MnFePtNi [Pmmm] (+1.6% uniaxial strain along [100]) was studied in r2SCAN, where its calculated band gap equals 0.0 eV.

Within PBE, AlScLa2O6 [P-6m2] is found to have a hole effective mass (harmonic mean over directions) of 2.292 m_0.

SnTiPb2O6 [P4/mmm] (3 GPa) was studied in PBE (remark: doubtful), where its electron band mass equals 0.73 m_0.

Within MS2, HfTe2 (hafnium ditelluride) [P-3m1] is found to have a density of electronic states g(E) within roughly 0.2 eV on either side of the Fermi level of 0.285 states/eV per atom and a mean Fermi speed of 5.175 10⁵ m/s.

Within PBE, NbBiLi2O6 [R-3] (biaxial ε∥ = +1%, (0001) plane) is found to have an εzz (z normal to the (0001) plane) of -0.893 %.

Within LDA, BaSnO2 [P4mm] is found to have a bulk modulus of 70 GPa.

YAl2Ge2 [P-3m1] was studied in PET-MAD-S 1.6 (machine-learned potential), where its average volume per atom equals 21 A^3/atom. Experiment gives YAl2Ge2 (P-3m1) a volume of 20.52 Å³/atom (diffraction).

beta-quartz germania was studied in SevenNet-0 (machine-learned potential), where its heat of formation equals -1.6 eV atom⁻¹. Experiment gives GeO2 (phase not stated) a formation enthalpy of -580 kJ/mol (298 K).

Within PBE, Sn (tin) [Ia-3] is found to have an average volume per atom of 33 A^3/atom. Measurements on Sn (I41/amd) find a volume of 27.06 Å³/atom (298 K, diffraction).

WMoN2 [P-6m2] (-1% biaxial strain in the (0001) plane) was studied in PBE (remark: without LO-TO splitting), where its highest optical phonon frequency at Γ equals 494 1/cm.

MnZnTe2 [R-3m] was studied in WC, where its net magnetization equals 0.9 μB per atom.

Within LDA, B2 YMg is found to have a density of electronic states g(E) within roughly 0.2 eV on either side of the Fermi level of 1.199 states/eV per atom and a mean Fermi speed of 2.887 10⁵ m/s.

A two-dimensional (2D) nanosheet of CoO2 (cobalt dioxide) (in-plane uniaxial ε = +0.8%, ⊥ shortest lattice translation) was studied in r2SCAN, where its net magnetization equals 0.3 μB per atom.

TaScMg2 [Pmm2] was studied in PBE (remark: doubtful: it includes the strain energy of another functional's geometry), where its heat of formation equals 0.3 eV atom⁻¹.

BiCuS2 [P3m1] (4 GPa) was studied in PET-MAD-S 1.6 (machine-learned potential), where its average volume per atom equals 22 A^3/atom. Measurements on BiCuS2 (Pnma) at ambient pressure find a volume of 21.85 Å³/atom (diffraction).

Al2Sc2YSb5 [R3m] was studied in MACE-MPA-0 (machine-learned potential), where its bulk modulus equals 56 GPa.

Al2SeS [P-6m2] (+2.4% biaxial strain in the (0001) plane) was studied in PBE+D3(BJ), where its average volume per atom equals 24 A^3/atom.

Within PBE+SOC, beta-titanium is found to have a density of electronic states g(E) within roughly 0.2 eV on either side of the Fermi level of 2.307 states/eV per atom and a mean Fermi speed of 2.948 10⁵ m/s.

Hf3S4Se2 [P-3m1] (biaxial ε∥ = +1%, (0001) plane) was studied in LDA, where its total energy per atom referenced to zero strain equals 1.563 meV atom⁻¹ and its mean in-plane stress σ∥ (positive = tensile) equals 1.372 GPa.

Within TPSS, GePbCSn [Pmm2] is found to have a calculated band gap of 0.0 eV.

Within PBE+U, VMnBa2O6 [Fm-3m] is found to have a lattice constant a of 8.030 Å.

Within GW (G0W0 from PBE), ScBN2 [P3m1] is found to have a calculated lowest direct bandgap of 2.978 eV.

Sc4InB2N7 [Cm] (-0.5% biaxial strain in the (001) plane) was studied in PBE, where its average volume per atom equals 12 A^3/atom.

Within PBEsol, GaPtMn [P6_3/mmc] (under uniaxial strain of -1% in the [1-100] direction) is found to have a net magnetization of 1.1 μB per atom. In experiments on unstrained GaPtMn (P63/mmc), the saturation moment per atom is 1.1 μB (single crystal, 2 K, SQUID-VSM magnetometry).